Computed values

Compound; Space group; Theory; Remark; Calculated E_gap [eV]; experiment
Er2S2Te; Pnma; HSE06; 4f levels left out; 0.64; -
barium cadmium sulfide (BaCdS2); Pnma; HSE06; -; 2.64; -
Mg7Cd16ZnSe16S8; Pm; HSEsol; -; 2.30; -
zinc gold oxide (ZnAu2O4); I41/amd; PBEsol; -; 0.79; -
KTaO3; Pm-3m; HSE06; -; 3.58; band gap 3.6 eV (n-type)
lithium chromium oxide (Li4CrO5); P-1; HSE06; -; 2.54; -
senarmontite (antimony sesquioxide); -; HSE06; -; 4.55; band gap 4.2 eV (senarmontite)
Cu8CoGa7O16; P1; HSE06; -; 0.27; -
Nb7O32Si8Ta; I-42m; HSE06; -; 1.55; -
cadmium gallium telluride (Cd3Ga2Te6); C2; HSE06; -; 1.50; -
strontium manganese arsenide (SrMn2As2); I4/mmm; HSE06; -; 1.04; -
orthorhombic disilver chromate; -; HSE06; -; 2.48; band gap 1.82 eV (orthorhombic, powder, UV-vis diffuse reflectance)
chalcopyrite copper thiogallate; -; DD-r2SCANH with spin-orbit coupling; -; 2.22; band gap 2.5 eV (chalcopyrite, 298 K)
Cd3Te2S; Imm2; DD-r2SCANH with spin-orbit coupling; -; 1.59; -
CaCd2Se2S; Cmc21; HSE06; -; 2.64; -
ScIn3S6; Pm; DD-r2SCANH with spin-orbit coupling; -; 2.60; -
C2LaLiO6; C2/c; HSE06; -; 6.95; -
tungsten osmium boride (W2OsB2); Pnnm; r²SCAN; -; 0.00; -
BiSe2 (bismuth diselenide); C2/m; HSE06; -; 1.16; -
AsInO3; R3m; DD-RSH-CAM with spin-orbit coupling; -; 5.80; -
Mg2GaSbN4; Pc; G0W0 with spin-orbit coupling; -; 3.26; -
Ag2GeHgTe4; I-4; TASK; -; 0.39; -
AgAlSeS; Cc; HSEsol; -; 2.61; -
CsO6SbU; Imma; HSE06; -; 3.30; -
SrAl2Te4; P4/nbm; HSE06; -; 2.19; -
epsilon-silver vanadium oxide; -; DD-RSH-CAM with spin-orbit coupling; -; 2.65; Ag2V4O11 (C2/m): band gap 2.1 eV (nanostructure, UV-vis absorption)
barium lanthanum oxide (BaLa2O4); Fd-3m; G0W0 with spin-orbit coupling; -; 5.22; -
GeNa2O4Zn; Pc; r²SCAN; -; 3.31; -
ruthenium germanide (Ru2Ge3); P-4c2; HSE06; -; 0.78; band gap 0.34 eV (tetragonal (high-temperature), high-temperature phase, from resistivity, resistivity vs temperature)
bismuth scandium selenide (Bi3ScSe6); P21/m; r2SCAN+rVV10; -; 0.91; -
mercury zinc oxide (HgZnO2); C2/c; HSE06; -; 2.59; -
AlB2-type gadolinium diboride; -; r²SCAN; -; 0.00; -